At the RPBE level, B1 TiC shows an isotropic shear modulus of 172 GPa, an isotropic Young's modulus of 417 GPa, an isotropic Poisson's ratio of 0.210, an elastic constant C11 of 482 GPa, an elastic constant C12 of 118 GPa and an elastic constant C13 of 118 GPa. Experiment gives it a shear modulus of 186 GPa (face centered cubic), a Young's modulus of 462 GPa (5% porosity), a Poisson's ratio of 0.17 (sound velocity), a C11 of 512 GPa (single crystal) and a C12 of 113 GPa (cubic, single crystal, 298 K).